Simulation summary

rev-vdW-DF2 run on ordered CrSe0.5Te0.5 (space group P4mm) finished: volume = 20 Å³/atom
GGA-PBE run on yttrium indium gallium oxide (Y2InGaO6) (space group P-6m2) finished: volume = 14 Å³/atom
GGA-PBEsol run on Ge3 Ni2 Pt2 Si1 (space group Pm), under uniaxial strain of +3.6% in the [010] direction finished: volume = 15 Å³/atom
PET-MAD-S 1.6 (machine-learned potential) run on titanium tungsten oxide (TiWO4) (space group I-4m2) finished: volume = 11 Å³/atom
GGA-PBE run on niobium nitride (Nb3N5) (space group Cmcm), under uniaxial strain of +1.2% in the [100] direction finished: volume = 13 Å³/atom
PET-OMat-S (machine-learned potential) run on trigonal Se finished: volume = 30 Å³/atom; vs experiment: volume 27.26 Å³/atom (diffraction)
r2SCAN meta-GGA run on zirconium titanium platinum silicide (Zr3TiPt4Si4) (space group Pm), (001) biaxial strain, ε = -1% finished: volume = 16 Å³/atom
MACE-MPA-0 (machine-learned potential) run on Cd6 S5 Se1 (space group Cm), (001) biaxial strain, ε = +3% finished: volume = 27 Å³/atom
GGA-PBEsol run on AlB2-type TiB2, (11-20) biaxial strain, ε = -2% finished: volume = 8 Å³/atom; vs experiment: unstrained TiB2 (P6/mmm): volume 8.55 Å³/atom (diffraction)
GGA-PBEsol run on Hf1 N8 Si5 (space group Pm) finished: volume = 11 Å³/atom
DFT-LDA run on PbSnO2 (space group P4mm) finished: volume = 17 Å³/atom
revTPSS run on L10 MgIn, (110) biaxial strain, ε = -1% finished: volume = 22 Å³/atom; vs experiment: unstrained MgIn (P4/mmm): volume 23.03 Å³/atom (diffraction)